Computed values

| Crystal | Space group | experiment | Theory | Volume [Å³ per atom] |
|---|---|---|---|---|
| α-tetrathiafulvalene (C6H4S4) | P21/c | volume = 13.85 Å³/atom (98 K, diffraction) | r²SCAN+rVV10 | 13 |